Calculated properties

Calculations on ScVO4 (No. 63) with GAM yield a theoretical band gap of 2.95 eV. In experiments on ScVO4 (I41/amd), the optical gap is 3.49 eV (77 K, lowest band of the luminescence excitation spectrum).
With DFT-r2SCAN, we obtain for NaNbF6 (No. 225) a formation energy of -3.38 eV per atom.
With DFT (LDA), we obtain for Ga3AlP2Sb2 (Pmm2) (remark: doubtful: the gap is so narrow that the bands may be inverted) a hole mass (harmonic mean over directions) of 0.112 m_e.
Calculations on AlB3N4 (No. 215) ([111] axis strained uniaxially by -1.5%) with DFT-r2SCAN yield a volume of 6.9 Å³ per atom.
Calculations on InGaAlP3 (No. 20) with DFT-r2SCAN yield a formation energy of -0.54 eV per atom.
With MACE-MPA-0 (machine-learned potential), we obtain for ScRh3 (No. 194) a bulk modulus of 176 GPa.
Calculations on Ag2ZnGeTe4 (No. 82) with PET-OMat-S (machine-learned potential) yield a formation energy of -0.20 eV per atom.
With DFT-PBEsol, we obtain for PtHgS2 (No. 156) a hole mass (harmonic mean over directions) of 0.529 m_e, an elastic constant C11 of 107.2 GPa, an elastic constant C12 of 37.42 GPa, an elastic constant C13 of 12.39 GPa, an elastic constant C33 of 23.52 GPa and an elastic constant C44 of -1.49 GPa.
Calculations on LuMo5 (P4/mmm) with DFT-r2SCAN yield a volume of 17.0 Å³ per atom.
With vdW-DF3-opt1, we obtain for Ta2ZrMoP4 (No. 156) a volume of 16.0 Å³ per atom.
Calculations on MnNiPdO6 (No. 149) with DFT-PBEsol yield a hole mass (harmonic mean over directions) of 3.100 m_e and a largest spin moment on one atom of 2.843 μB.
Calculations on NiB4 (No. 166) ((0001) plane strained biaxially by -1%) with DFT (LDA) yield a density of states within about 0.2 eV of the Fermi level of 0.169 states/eV per atom, an energy relative to the unstrained cell of 1.986 meV/atom and a mean in-plane stress, positive in tension of -4.363 GPa.
Calculations on ScAgGa (No. 187) with PET-OMat-S (machine-learned potential) (remark: without LO-TO splitting) yield a highest zone-center phonon frequency of 203 cm⁻¹.
Calculations on CaTiF6 (No. 225) with DFT-PBEsol (remark: without LO-TO splitting) yield a highest zone-center phonon frequency of 645 cm⁻¹.
Calculations on ZnSnAs2 (No. 160) with OFR2 yield a density of states within about 0.2 eV of the Fermi level of 0.050 states/eV per atom.
With N12, we obtain for NaAlI4 (No. 82) a formation energy of -0.85 eV per atom.